At the vdW-DF2 level, L10 NiPt [P4/mmm, no. 123] shows a DOS near E_F (about ±0.4 eV) of 1.443 states/eV per atom, a spin polarisation of the electronic states near the Fermi level of -35.70 % and a largest atomic spin magnetic moment of 0.673 μ_B. Experimentally, Ni0.5Pt0.5 (alloy, Fm-3m) has an ordered moment of 0.28 μB (for Ni, magnetic diffuse neutron scattering). At the DFT (LDA) level, a (110)-oriented film of MgSr2Zn (roughly 8 Å in thickness, outermost Mg sites occupied by Ga) shows a work function φ of 2.13 eV. According to DFT-HSE06, As4Fe2HfNi2Zr7 [Cm, no. 8] has a DOS near E_F (about ±0.4 eV) of 0.549 states/eV per atom. At the SG4 level, the (10-11) surface of TiIr3 [P63/mmc] (9.6 Å film) shows a work function φ of 4.65 eV.